- Al2B2N3Sb [Amm2], at 8 GPa: DFT-LDA density of states within about 0.2 eV of the Fermi level 0.173 states/eV per atom
- WReO6 (tungsten rhenium oxide), isolated sheet: DFT-LDA (remark: doubtful) work function 6.05 eV
- InGa7P5As3 [Cm]: MACE-MPA-0 (machine-learned potential) formation energy -0.37 eV per atom
- SnCSi6 [R3m]: DFT-LDA lowest optical phonon at the zone centre (negative if imaginary) 104.2 cm⁻¹
- MgTi2O5 (magnesium titanium oxide) [Pmmn]: MACE-MPA-0 (machine-learned potential) energy relative to the Cmcm structure 138.7 meV/atom
- W [Im-3m]: WC density of states within about 0.2 eV of the Fermi level 0.470 states/eV per atom, mean Fermi velocity 8.039 10⁵ m/s
- AlN [Fm-3m]: DFT-LDA shear modulus (Hill average) 250.1 GPa, Young's modulus (Hill average) 575.8 GPa, elastic constant C11 493.7 GPa, elastic constant C12 165.8 GPa, elastic constant C44 332.0 GPa; vs experimental value: AlN (P63mc): shear modulus = 130 GPa (polycrystal, ultrasonic), Young's modulus = 310 GPa (ceramic, 99.8% purity)
- InGaSe3 (indium gallium selenide), isolated sheet, -1% uniaxial strain in its plane, at right angles to a shortest lattice vector: DFT-LDA computed band gap 0.29 eV
- ordered Hf0.5Ti0.5O2 [P4/mmm]: DFT (r2SCAN) computed band gap 1.73 eV; vs experimental value: Hf0.5Ti0.5O2 (orthorhombic, Pbcn): optical gap = 3.42 eV (film, annealed, indirect allowed transition, XPS Hf:Ti 0.38:0.62, optical absorption)
- NaAuC2N2 [R-3]: DFT (PBEsol) electron effective mass 0.20 electron masses
- Mg8FeCoO10 (magnesium iron cobalt oxide) [Cm]: PBE+U largest spin moment on one atom 3.720 μB
- Pb3SnTi2O9 (lead tin titanium oxide) [Cmmm]: DFT (r2SCAN) (remark: doubtful) electron effective mass 1.30 electron masses
- Cd4HgSe2Te3 [Imm2]: DFT (PBE) (remark: doubtful: the gap is so narrow that the bands may be crossed or inverted) computed smallest direct gap 0.078 eV
- HfPtSi (hafnium platinum silicide) [F-43m], +2% biaxial strain in the (110) plane, other dimensions held: DFT (PBE) static dielectric constant 20.4
- MnCo7 [P4/mmm], +1% biaxial strain in the (001) plane: MEAM (force field) volume 11.2 Å³ per atom
- ordered Si0.5Ge0.2Sn0.3 [R3m], at 6 GPa: DFT (PBEsol) computed band gap 0.00 eV